PBE gives cubic hafnium dihydride a near-Fermi-level density of states (DOS, window half-width ≈ 0.2 eV) of 0.413 states/eV per atom and a ⟨vF⟩ of 2.796 10⁵ m/s. In the lab, Ta2O5 (Amm2) shows a band gap of 4.0 eV (powder, diffuse reflectance). BLYP gives orthorhombic tantalum pentoxide (space group Pmmn, No. 59) a calculated lowest direct bandgap of 2.913 eV.